Simulation summary

compound; symmetry; system; lab value; method; remark; result
Au-Cd-Sn compound AuCdSn2; P-6m2; P-6m2 configuration, 75% heteroatomic pairs; -; PET-OMAD-S (machine-learned potential); -; volume 24.3 Å³ per atom
magnesium aluminum niobium oxide MgAl2NbO6; R32; -; -; DFT-LDA; -; volume 9.1 Å³ per atom
ordered Mg0.75Cd0.25O; Pm-3m; biaxially strained by -2% in the (001) plane; -; HSE06@PBE; -; calculated smallest direct gap 4.920 eV
ordered Mg0.4Zn0.6S0.8Se0.2; R3m; biaxially strained by +4.5% in the (0001) plane; -; PET-MAD-S 1.6 (machine-learned potential); -; volume 22.7 Å³ per atom
aluminum oxide Al2O3; R3m; -; -; GLLB-SC; -; hole mass (harmonic mean over directions) 0.892 m_e
barium lanthanum nickel oxide Ba2La2Ni4O11; Cmmm; -; -; PBE+U; -; "lattice constant a 7.979 Å; lattice constant b 15.58 Å; lattice constant c 3.920 Å"
ZnSO4; Pnma; -; -; HSE06@PBE; -; calculated smallest direct gap 6.250 eV
hafnium tungsten oxide HfWO5; Pmn21; biaxially strained by -1% in the (010) plane; -; DFT (PBEsol); -; "longest distance from Hf to its first shell of neighbours 2.070 Å; strain normal to the (010) plane 0.523 %"
ordered HfTa0.5Nb0.5C2; Cmmm; -; -; DFT (PBEsol); -; "density of states within about 0.4 eV of the Fermi level 0.277 states/eV per atom; energy relative to the P2/m order 18.80 meV/atom"
copper tin nitride Cu4SnN4; P-43m; -; -; r2SCAN meta-GGA; doubtful: it includes the strain energy of another functional's geometry; formation energy 0.68 eV per atom
B2 LiPd; -; -; -; r2SCAN meta-GGA; -; "density of states within about 0.2 eV of the Fermi level 0.287 states/eV per atom; mean Fermi velocity 8.609 10⁵ m/s"
H; P63/mmc; -; -; DFT-LDA; -; volume 7.2 Å³ per atom
titanium tantalum aluminum carbide TiTa8AlC6; P-6m2; -; -; DFT (PBE); -; "density of states within about 0.4 eV of the Fermi level 0.459 states/eV per atom; spin polarisation near the Fermi level 3.89 %; largest spin moment on one atom 0.299 μB"
cubic SrTiO3; Pm-3m; +2% uniaxial strain along [001]; unstrained SrTiO3 (Pm-3m): density 5110 kg/m³, or 5.11 g/cm³ (298 K); DFT (PBE); -; "density 4.920 g/cm³; mean distance to the nearest neighbour 2.134 Å; shortest distance from Ti to its first shell of neighbours 1.962 Å; longest distance from Ti to its first shell of neighbours 2.011 Å; mean transverse strain -0.458 %"
Zn2SeTe; R3m; -3% biaxial strain in the (0001) plane, other dimensions held; -; DFT (PBE); -; "mean distance to the nearest neighbour 2.489 Å; shortest distance from Te to its first shell of neighbours 2.576 Å; longest distance from Te to its first shell of neighbours 2.635 Å"
β-Si3N4; P63/m; +3% uniaxial strain along [0001]; unstrained Si3N4 (P63/m): volume 10.40 Å³/atom (295 K, diffraction); DFT (PBEsol); -; volume 10.7 Å³ per atom
titanium tungsten oxide TiWO5; Amm2; uniaxial strain ∥ [010]: +0.8%; -; DFT-LDA; -; "lattice constant a 3.741 Å; lattice constant b 3.810 Å; lattice constant c 12.50 Å; density 5.809 g/cm³; mean distance to the nearest neighbour 1.878 Å; shortest distance from W to its first shell of neighbours 1.813 Å"
WTe2; -; sheet, +1.6% biaxial strain in its plane; -; DFT (PBEsol); without LO-TO splitting; highest zone-center phonon frequency 244 cm⁻¹
SnGe2Si3N8; Pm; +3.6% biaxial strain in the (001) plane; -; DFT (PBEsol); -; volume 12.4 Å³ per atom
RhSb3; Im-3; -2.4% biaxial strain in the (001) plane; unstrained RhSb3 (Im-3): volume 24.59 Å³/atom (diffraction); MACE-MPA-0 (machine-learned potential); -; volume 24.8 Å³ per atom
ordered Ge0.125Si0.875; Pm; with the lattice vectors of PbSi7; -; r2SCAN+SOC; -; calculated band gap 0.58 eV
GaBP2; P3m1; -1% biaxial strain in the (0001) plane; -; DFT-LDA; -; volume 15.0 Å³ per atom
Al6N5P; P3m1; -; -; r2SCAN meta-GGA; doubtful: it includes the strain energy of another functional's geometry; formation energy -1.34 eV per atom
calcium thallium carbide CaTl2C2; P-3m1; -; -; rev-vdW-DF2; -; formation energy 0.92 eV per atom